monoclinic Ni<sub>3</sub>Pd (No. 12), FM by HISS -> net magnetic moment μ 0.67 μ_B/atom [experiment: Ni0.75Pd0.25 (alloy, Fm-3m): saturation moment per atom = 0.59 μB]
tetragonal HfBa<sub>2</sub>Se<sub>4</sub> (No. 139) by MACE-MPA-0 (machine-learned potential) -> Hill shear modulus 23.82 GPa, VRH-averaged elastic modulus E 61.45 GPa, c<sub>11</sub> 93.12 GPa, c<sub>12</sub> 19.67 GPa, c<sub>13</sub> 30.54 GPa, c<sub>33</sub> 91.97 GPa
monoclinic SnCr<sub>2</sub>Ag<sub>2</sub>S<sub>6</sub> (No. 12), C2/m-type order, 67% pairs of dissimilar atoms by TASK -> largest on-site spin moment 3.308 μB
tetragonal Pt<sub>2</sub>P (No. 123) by r2SCAN -> formation energy per atom -0.23 eV/atom
cubic FeMnRb<sub>2</sub>C<sub>6</sub>N<sub>6</sub> (No. 225), under uniaxial strain of +1% in the [111] direction by HSE06 -> largest on-site spin moment 0.869 μB
hexagonal Ga<sub>3</sub>RuSc<sub>3</sub>Ge<sub>2</sub> (No. 189) by r2SCAN -> D<sub>calc</sub> 6.261 g/cm^3, ⟨d<sub>NN</sub>⟩ 2.648 Å, length of lattice vector a 6.665 Å, c 4.070 Å, mean distance between the ruthenium site and the 9 closest atoms 2.642 Å
RbCN (R3m), on the lattice of KCN by HSE06 -> computed bandgap energy 6.39 eV
triclinic C<sub>8</sub>H<sub>8</sub>O<sub>2</sub>Te<sub>2</sub> (No. 2) by TM (remark: doubtful: it includes the strain energy of another functional's geometry) -> formation energy per atom -0.10 eV/atom
PbSrBiSbO6 (F-43m) by MS-PBEl -> hole effective mass (harmonic mean over directions) 0.616 m₀
rhombohedral Al<sub>5</sub>Ga<sub>2</sub>P<sub>7</sub> (No. 160), under uniaxial strain of +2% in the [11-20] direction by PBEsol -> average electron effective mass 0.35 m₀
Ir2Ni2Ge3Si (Pm), -1.5% biaxial strain in the (010) plane by rSCAN -> N(E) within ~0.2 eV of E<sub>F</sub> 0.243 states/eV per atom
orthorhombic Ni<sub>4</sub>PtCoW<sub>6</sub> (No. 38) by PBEsol -> cell volume per atom 13.3 Å³/atom
tetragonal Ir<sub>2</sub>Ti (No. 141) by LDA -> N(E) within ~0.4 eV of E<sub>F</sub> 0.653 states/eV per atom
Ru2PtGa3 (P4/mmm) by r2SCAN -> formation energy per atom -0.46 eV/atom
trigonal ordered Hf<sub>0.5</sub>Zr<sub>0.5</sub>SiC<sub>2</sub> (No. 156), +1.5% isotropic strain within the (0001) plane by r2SCAN -> out-of-plane strain ε<sub>⊥</sub> for the (0001) orientation -0.891 %
tetragonal AlFe<sub>7</sub> (No. 139), +3.6% isotropic strain within the (001) plane by WC -> N(E) within ~0.2 eV of E<sub>F</sub> 0.799 states/eV per atom, spin polarization near the Fermi level -12.47 %, largest on-site spin moment 2.377 μB
tetragonal Ga<sub>4</sub>AlCu<sub>3</sub>Ca<sub>2</sub> (No. 115) by PET-OMat-S (machine-learned potential) -> formation energy per atom -0.34 eV/atom
tetragonal Al<sub>2</sub>Cu<sub>2</sub>PtIrNi<sub>2</sub> (No. 115) by HSE06 -> N(E) within ~0.2 eV of E<sub>F</sub> 0.290 states/eV per atom
monoclinic VCsAs<sub>2</sub>O<sub>7</sub> (No. 5), +3% isotropic strain within the (010) plane by HSE06 -> net magnetic moment μ 0.18 μ_B/atom
tetragonal CuCoTi<sub>2</sub> (No. 139) by r2SCAN -> cell volume per atom 13.7 Å³/atom
monoclinic ordered ZnS<sub>0.25</sub>Se<sub>0.75</sub> (No. 7) by CAM-B3LYP -> computed bandgap energy 5.17 eV
CoRu5 (Amm2) by PBEsol -> net magnetic moment μ 0.07 μ_B/atom
tetragonal AgTi (No. 123) by SCAN -> cell volume per atom 16.6 Å³/atom [experiment: volume = 17.17 Å³/atom (diffraction)]
triclinic C<sub>12</sub>H<sub>11</sub>Cl<sub>3</sub>CoN<sub>6</sub> (No. 2), at 1 GPa by CHGNet 0.3.0+D3(BJ) (machine-learned potential) -> cell volume per atom 10.1 Å³/atom [experiment: C12H11Cl3CoN6 (P-1) at ambient pressure: volume = 11.87 Å³/atom (100 K, diffraction)]